trigonal ZrSn3S5Te3 [P3m1, No. 156] was studied in rev-vdW-DF2, where its average volume per atom equals 26.2 Å3/atom.
monoclinic VCrCl4I2 [C2/m, No. 12] was studied in rVV10 (remark: not the ground state; doubtful: the gap is so narrow that the bands may be crossed or inverted), where its calculated VBM–CBM gap equals 0.09 eV.
orthorhombic AgC2N3 [Cmcm, No. 63] was studied in DD-r2SCANH, where its calculated VBM–CBM gap equals 5.08 eV.
NaNbS2 [P-6m2] was studied in DFT (PBEsol), where its average volume per atom equals 17.6 Å3/atom. In experiments on NaNbS2 (P63/mmc), the volume is 17.81 Å³/atom (diffraction).
Within HSE06 hybrid DFT, orthorhombic Li2HgBr4 [Ama2, No. 40] is found to have an average volume per atom of 30.2 Å3/atom.
Al2BN2Sb [P3m1] was studied in r2SCAN+rVV10, where its mean density of states in a window of roughly ±0.4 eV centred on EF equals 0.110 states/eV per atom.
trigonal Cs2CeBr6 [P-3m1, No. 164] was studied in DFT (PBEsol), where its elastic stiffness constant C33 equals 18.85 GPa, its elastic stiffness constant C44 equals 3.45 GPa and its Poisson's ratio (Voigt–Reuss–Hill average) equals 0.304.
cinnabar (HgS) [P3_221, No. 154] ((11-20) biaxial strain, ε = -1.5%) was studied in r2SCANh, where its calculated VBM–CBM gap equals 2.44 eV. Measurements on unstrained HgS (cinnabar (alpha), P3121) find a band gap of 2.1 eV (direct).